Sb₂O₅ (C2/c) / r2SCANh / calculated direct band gap 2.34 eV
omeiite (OsAs2) (Pnnm), on the r2SCAN structure / r2SCAN0 / calculated direct band gap 2.40 eV
mercury fluoride (HgF) (I4/mmm) / RPBE / calculated direct band gap 3.13 eV
Ba3V4O13 (C2/c) / PBE0 / calculated direct band gap 5.52 eV
cesium silver titanium sulfide (Cs₂Ag₂TiS₄) (P4₂/mcm) / HSE06+D3 / calculated direct band gap 2.88 eV
Cs2AgBiBr6 (Fm-3m), on the r2SCAN+rVV10 structure / G0W0 from r2SCAN, plus r2SCAN's shift by spin-orbit coupling / calculated direct band gap 3.01 eV; vs experiment: Cs2AgBiBr6 (Fm-3m): smallest direct gap 2.5 eV (film, optical absorption)
wolframite InTaO4 (P2/c) / B3LYP / calculated direct band gap 5.66 eV
strontianite (SrCO₃) (Pnma) / HSE06+D3 / calculated direct band gap 6.51 eV
B1 LiH, using the r²SCAN-relaxed structure / DD-r2SCANH / calculated direct band gap 5.13 eV
cesium cerium cadmium selenide (CsCeCdSe₃) (Cmcm), using the r2SCAN-rVV10 relaxed structure / B3LYP / calculated direct band gap 3.45 eV; vs experiment: band gap 2.4 eV (orthorhombic)
gold selenide (AuSe) (C2/m) / hybrid DFT (HSE06) / calculated direct band gap 1.97 eV
SbSBr (Pnma) / PBE0 / calculated direct band gap 3.17 eV; vs experiment: band gap 2.2 eV (single crystal, photoconductivity spectrum)
Na2Te (Fm-3m) / optB88-vdW / calculated direct band gap 2.07 eV
KBaB₅O₉ (P2₁/c), using the r²SCAN-relaxed structure / HISS / calculated direct band gap 7.66 eV
CsBa2SnS4Cl (P21/c) / r2SCAN+D3 / calculated direct band gap 3.17 eV
alpha-NaVO₃ / optB86b-vdW / calculated direct band gap 3.21 eV; vs experiment: band gap 3.1 eV (powder, 295 K, diffuse reflectance)